Simulation summary

Calculations on orthorhombic silicon disulfide (Ibam) with PET-OMATPES (a learned potential that was trained on r2SCAN), at its own relaxed structure and not DFT's yield a V/N of 26.5 Å^3/atom. Experiment gives it a volume of 24.65 Å³/atom (diffraction). Calculations on CaMg2Bi2 (P-3m1) with LDA yield a V/N of 28.4 Å^3/atom. Measurements on it find a volume of 29.57 Å³/atom (173 K, diffraction). Calculations on α-KHF2 (I4/mcm) with r2SCAN0 yield a V/N of 13.1 Å^3/atom. Experimentally, it has a volume of 13.68 Å³/atom (diffraction). Calculations on YbAgGe (P-62m) with revPBE+D3 yield a V/N of 19.8 Å^3/atom. Experimentally, it has a volume of 19.81 Å³/atom (diffraction). Calculations on CuNb3O8 (P21/c) with AM05 yield a V/N of 11.5 Å^3/atom. Measurements on it find a volume of 11.67 Å³/atom (diffraction). With RPBE, we obtain for thenardite (sodium sulfate) a V/N of 14.1 Å^3/atom. Measurements on Na2SO4 (Fddd) find a volume of 12.67 Å³/atom (diffraction). With PBE, we obtain for olivine-type Cd2GeO4 (Pnma) a V/N of 14.3 Å^3/atom. In the lab, it shows a volume of 13.54 Å³/atom (diffraction). With optB88-vdW, we obtain for orthorhombic germanium monosulfide a V/N of 21.7 Å^3/atom. When it is measured, the volume is 20.54 Å³/atom (diffraction). With BLYP, we obtain for MoF5 (C2/m) (remark: it relaxed far from the starting structure) a V/N of 61.0 Å^3/atom. In experiments on it, the volume is 14.65 Å³/atom (diffraction). With r2SCAN+D3, we obtain for FeB-type LaSi (Pnma) a V/N of 25.5 Å^3/atom. As measured, LaSi (Pnma) has a volume of 25.16 Å³/atom (diffraction). Calculations on rubidium tetrachloroaurate (C2/c) with HSE06 yield a V/N of 31.9 Å^3/atom. Experimentally, it has a volume of 29.33 Å³/atom (diffraction). With rVV10, we obtain for KEuPSe4 (P21/m) a V/N of 29.2 Å^3/atom. Measurements on it find a volume of 29.30 Å³/atom (173 K, diffraction). With optB86b-vdW, we obtain for Mg10Si3O14(OH)4 (Pnn2) a V/N of 9.0 Å^3/atom. Experimentally, Mg10Si3O14(OH)4 (Pnn2) has a volume of 8.94 Å³/atom (diffraction). With r2SCAN+D3, we obtain for BaCuB2O5 (C2) a V/N of 12.9 Å^3/atom. Experimentally, it has a volume of 13.04 Å³/atom (diffraction). With r2SCAN+D4, we obtain for Ba3V4O13 (C2/c) a V/N of 16.7 Å^3/atom. As measured, it has a volume of 16.68 Å³/atom (diffraction). Calculations on thorium monosilicide (Pnma) with LAK yield a V/N of 25.0 Å^3/atom. Measurements on it find a volume of 24.08 Å³/atom (diffraction). With HSE06, we obtain for rock-salt NaCl (Fm-3m) a V/N of 22.6 Å^3/atom. As measured, it has a volume of 22.42 Å³/atom (295 K, diffraction). With PBEsol, we obtain for hcp yttrium a V/N of 31.3 Å^3/atom. Experiment gives Y (P63/mmc) a volume of 33.01 Å³/atom (diffraction). Calculations on beta-NaFeO2-type lithium thioindate with vdW-DF-cx yield a V/N of 22.7 Å^3/atom. In the lab, it shows a volume of 22.43 Å³/atom (diffraction). Calculations on gaspéite (nickel carbonate) with AM05 yield a V/N of 8.8 Å^3/atom. As measured, it has a volume of 8.98 Å³/atom (diffraction). With RPBE, we obtain for α-cesium lead chloride a V/N of 40.2 Å^3/atom. Experiment gives it a volume of 35.22 Å³/atom (diffraction). Calculations on AuTeI (P21/c) with PBEsol yield a V/N of 32.6 Å^3/atom. Experimentally, it has a volume of 32.36 Å³/atom (diffraction). Calculations on calcium ferrite-type strontium indate with AM05 yield a V/N of 13.3 Å^3/atom. Measurements on it find a volume of 13.10 Å³/atom (diffraction). With vdW-DF3-opt2, we obtain for molybdenum antimonide (Im-3m) a V/N of 22.2 Å^3/atom.